PET-OMat-S (machine-learned potential) run on ZrV6N7 in #148 finished: isotropic shear modulus μ (Hill approximation) = 38.83 GPa, Young's modulus (Voigt–Reuss–Hill average) = 110.6 GPa, C11 = 363.7 GPa, C12 = 165.6 GPa, C13 = 181.9 GPa, C33 = 382.1 GPa
PET-OMAD-S (machine-learned potential) run on Hf4Ti2C3N3 in #6 finished: isotropic shear modulus μ (Hill approximation) = 169.9 GPa, Young's modulus (Voigt–Reuss–Hill average) = 412.5 GPa, Poisson's ratio ν_H in the Hill approximation = 0.214, aggregate compressional wave velocity V_P = 6.505 km/s, speed of sound (shear waves, polycrystal) = 3.923 km/s, Debye temperature derived from elastic moduli = 578.4 K
r2SCAN run on In4P2AsSb in Cm finished: isotropic shear modulus μ (Hill approximation) = 28.57 GPa, Young's modulus (Voigt–Reuss–Hill average) = 73.45 GPa, Poisson's ratio ν_H in the Hill approximation = 0.286, Vickers hardness (empirical model) = 4.313 GPa, aggregate compressional wave velocity V_P = 4.279 km/s, speed of sound (shear waves, polycrystal) = 2.344 km/s
PBE run on Li2PbTeO6 in #146 finished: isotropic shear modulus μ (Hill approximation) = 64.03 GPa, Young's modulus (Voigt–Reuss–Hill average) = 158.6 GPa, C11 = 181.8 GPa, C12 = 52.91 GPa, C13 = 64.06 GPa
PBE run on YScGaN3 in #156 finished: isotropic shear modulus μ (Hill approximation) = 64.11 GPa, Young's modulus (Voigt–Reuss–Hill average) = 171.8 GPa, C11 = 321.1 GPa, C12 = 130.3 GPa, C13 = 86.90 GPa
PET-OMat-S (machine-learned potential) run on GeSiO4 in Cmmm finished: isotropic shear modulus μ (Hill approximation) = 141.1 GPa, Young's modulus (Voigt–Reuss–Hill average) = 351.6 GPa
PBE run on Hg2Zn2S3Se in Pm finished: isotropic shear modulus μ (Hill approximation) = 19.14 GPa, Young's modulus (Voigt–Reuss–Hill average) = 51.33 GPa
Stillinger-Weber (force field) run on CdZn2Te3 in #156 finished: isotropic shear modulus μ (Hill approximation) = 20.58 GPa, Young's modulus (Voigt–Reuss–Hill average) = 54.26 GPa, C11 = 84.86 GPa, C12 = 37.83 GPa, C13 = 32.15 GPa, C33 = 75.57 GPa
Stillinger-Weber (force field) run on ordered CdS0.5Te0.5 in #160 finished: isotropic shear modulus μ (Hill approximation) = 26.17 GPa, Young's modulus (Voigt–Reuss–Hill average) = 66.59 GPa, C11 = 81.96 GPa, C12 = 30.46 GPa, C13 = 29.95 GPa, C33 = 94.61 GPa
optB88-vdW run on LiCuIBr in P3m1 finished: isotropic shear modulus μ (Hill approximation) = 7.88 GPa, Young's modulus (Voigt–Reuss–Hill average) = 21.50 GPa, C11 = 41.54 GPa, C12 = 25.09 GPa, C13 = 17.70 GPa
r2SCAN run on rock-salt PbTe in Fm-3m finished: isotropic shear modulus μ (Hill approximation) = 25.50 GPa, Young's modulus (Voigt–Reuss–Hill average) = 63.80 GPa, C11 = 114.8 GPa, C12 = 6.70 GPa, C44 = 14.59 GPa; vs measured: shear modulus 21.1 GPa (rock salt, ultrasonic sound velocity), Young's modulus 56.9 GPa, C11 105.3 GPa (altaite, 298 K), C12 7.64 GPa (altaite, 298 K), C44 13.4 GPa (NaCl structure, single crystal, 298 K, ultrasonic)
PBE run on vacancy-ordered double perovskite Cs2SnCl6 in Fm-3m finished: isotropic shear modulus μ (Hill approximation) = 4.23 GPa, Young's modulus (Voigt–Reuss–Hill average) = 10.82 GPa, C11 = 12.77 GPa, C12 = 5.94 GPa, C44 = 4.87 GPa
MACE-MPA-0 (machine-learned potential) run on Cs2SbNbO6 in #123 finished: isotropic shear modulus μ (Hill approximation) = 89.94 GPa, Young's modulus (Voigt–Reuss–Hill average) = 218.1 GPa, C11 = 243.6 GPa, C12 = 71.27 GPa, C13 = 64.24 GPa, C33 = 251.4 GPa
MACE-MPA-0+D3(BJ) (machine-learned potential) run on cubic SrTiO3 in #221 finished: isotropic shear modulus μ (Hill approximation) = 113.3 GPa, Young's modulus (Voigt–Reuss–Hill average) = 281.0 GPa, C11 = 332.6 GPa, C12 = 103.6 GPa, C44 = 112.6 GPa, Poisson's ratio ν_H in the Hill approximation = 0.240; vs measured: shear modulus 112.8 GPa (pulse-echo ultrasonics at ambient conditions), Young's modulus 285 GPa, C11 318.1 GPa (single crystal, 293 K, ultrasonic), C12 105 GPa (cubic), C44 123.6 GPa (single crystal, 293 K, ultrasonic), Poisson's ratio 0.226 (perovskite, cubic, 298 K, Hill average of single-crystal constants, ultrasonic pulse)
GFN1-xTB (tight binding) run on Ge5C3 in #215 finished: isotropic shear modulus μ (Hill approximation) = 67.15 GPa, Young's modulus (Voigt–Reuss–Hill average) = 169.9 GPa, C11 = 192.1 GPa, C12 = 84.88 GPa, C44 = 78.07 GPa, Poisson's ratio ν_H in the Hill approximation = 0.265
PBEsol run on ordered CdS0.5Se0.5 in #123 finished: isotropic shear modulus μ (Hill approximation) = 36.07 GPa, Young's modulus (Voigt–Reuss–Hill average) = 93.89 GPa, C11 = 123.5 GPa, C12 = 68.22 GPa, C13 = 44.45 GPa, C33 = 147.9 GPa
SevenNet-l3i5 (machine-learned potential) run on L12 Ag3Au in Pm-3m, on the lattice of Ag3In finished: isotropic shear modulus μ (Hill approximation) = 14.50 GPa, Young's modulus (Voigt–Reuss–Hill average) = 40.90 GPa, C11 = 90.99 GPa, C12 = 68.39 GPa, C44 = 17.14 GPa, Poisson's ratio ν_H in the Hill approximation = 0.410
GFN1-xTB (tight binding) run on AgCuBr2 in #166 finished: isotropic shear modulus μ (Hill approximation) = 14.15 GPa, Young's modulus (Voigt–Reuss–Hill average) = 39.43 GPa, C11 = 78.20 GPa, C12 = 48.00 GPa, C13 = 56.00 GPa
SevenNet-0+D3(BJ) (machine-learned potential) run on KLaTi2O6 in #38 finished: isotropic shear modulus μ (Hill approximation) = 69.79 GPa, Young's modulus (Voigt–Reuss–Hill average) = 180.8 GPa, Poisson's ratio ν_H in the Hill approximation = 0.295, aggregate compressional wave velocity V_P = 6.846 km/s, speed of sound (shear waves, polycrystal) = 3.691 km/s, Debye temperature derived from elastic moduli = 536.0 K
PET-OMat-S (machine-learned potential) run on ordered Mg0.375Zn0.25Cd0.375Se in #6 finished: isotropic shear modulus μ (Hill approximation) = 17.95 GPa, Young's modulus (Voigt–Reuss–Hill average) = 47.71 GPa, Poisson's ratio ν_H in the Hill approximation = 0.329, aggregate compressional wave velocity V_P = 3.966 km/s, speed of sound (shear waves, polycrystal) = 2.001 km/s, Debye temperature derived from elastic moduli = 222.2 K
PET-OMat-S (machine-learned potential) run on HfRu2NiSi4 in Pm finished: isotropic shear modulus μ (Hill approximation) = 60.48 GPa, Young's modulus (Voigt–Reuss–Hill average) = 161.2 GPa, Poisson's ratio ν_H in the Hill approximation = 0.332, aggregate compressional wave velocity V_P = 5.529 km/s, speed of sound (shear waves, polycrystal) = 2.772 km/s, Debye temperature derived from elastic moduli = 379.2 K
PET-OMAD-S (machine-learned potential) run on In2BrI in Cm finished: isotropic shear modulus μ (Hill approximation) = 8.92 GPa, Young's modulus (Voigt–Reuss–Hill average) = 23.22 GPa, Poisson's ratio ν_H in the Hill approximation = 0.302, aggregate compressional wave velocity V_P = 2.377 km/s, speed of sound (shear waves, polycrystal) = 1.266 km/s, Debye temperature derived from elastic moduli = 131.9 K
PET-OMat-S (machine-learned potential) run on Al3NP2 in #156 finished: isotropic shear modulus μ (Hill approximation) = 45.39 GPa, Young's modulus (Voigt–Reuss–Hill average) = 117.5 GPa, C11 = 147.7 GPa, C12 = 59.54 GPa, C13 = 59.84 GPa, C33 = 213.7 GPa
PET-OMat-S (machine-learned potential) run on W2CoSi in #216 finished: isotropic shear modulus μ (Hill approximation) = 55.65 GPa, Young's modulus (Voigt–Reuss–Hill average) = 155.1 GPa, C11 = 289.6 GPa, C12 = 219.5 GPa, C44 = 75.87 GPa, Poisson's ratio ν_H in the Hill approximation = 0.394